Computed values

1. cubic Ta₃Al (space group Pm-3n): r²SCAN formation enthalpy -0.15 eV/atom [experimental value: Ta3Al (phase not stated): formation enthalpy -37.2 kJ/mol (298 K, Knudsen effusion mass spectrometry)]
2. diamond-cubic germanium (space group Fd-3m): SCAN mean atomic volume 22.8 Å³/atom [experimental value: volume 22.63 Å³/atom (diffraction)]
3. Mg3Cu2O5 (space group I4/mmm): PBEsol+U density of states N(E) averaged over approximately E_F ± 0.2 eV 0.251 states/eV per atom
4. Ga2AlBAs4 (space group Pm), at 3 GPa: PBE mean atomic volume 20.3 Å³/atom
5. monoclinic W₄SSe₇ (space group Cm), -1.5% [100] uniaxial strain: PBE+D3(BJ) distance from selenium to the furthest atom in its first coordination sphere 2.540 Å, strain averaged over the two transverse directions 0.130 %
6. cubic CoTi₂ (space group Fm-3m): LDA mean atomic volume 15.0 Å³/atom [experimental value: CoTi2 (Fd-3m): volume 12.70 Å³/atom (diffraction)]
7. monoclinic W₄SeS₇ (space group Cm), -3.6% biaxial strain parallel to (100): PBE0@PBE computed energy band gap 2.10 eV
8. hexagonal La₂In (space group P6₃/mmc): revPBE density of states N(E) averaged over approximately E_F ± 0.2 eV 1.468 states/eV per atom
9. tetragonal CaOsO₃ (space group I4/mcm), uniaxial ε_[110] = +2.25%, ε_⊥ = 0: PBE average nearest-neighbor distance 2.078 Å, shortest Ca nearest-neighbour distance 2.389 Å, distance from calcium to the furthest atom in its first coordination sphere 2.390 Å
10. triclinic lithium manganese dioxide (space group P-1): LDA+U magnetic moment 0.00 μ_B/atom
11. bridgmanite (magnesium metasilicate): mBJ hole conductivity effective mass (directional harmonic mean) 1.732 m₀
12. tetragonal MnFe₂Ni (space group P4/mmm), -2% [001] uniaxial strain: LDA (remark: doubtful) mean atomic volume 9.9 Å³/atom
13. orthorhombic MoRuN₂ (space group Cmc2₁), -2% biaxial strain parallel to (001): PBE distance from molybdenum to the furthest atom in its first coordination sphere 2.271 Å, ε_zz (z normal to the (001) plane) 1.631 %
14. hexagonal ZnAl₂PbO₆ (space group P-6m2), at the lattice parameters of ZnSc₂PbO₆: HSE03 computed energy band gap 0.00 eV
15. TiIrSi4 (space group Amm2): rSCAN density of states N(E) averaged over approximately E_F ± 0.2 eV 0.429 states/eV per atom
16. ScBi2FeO6 (space group R3), +1.5% biaxial strain in the (0001) plane: LDA+U (remark: not the ground state) maximum site-projected spin moment 4.204 Bohr magnetons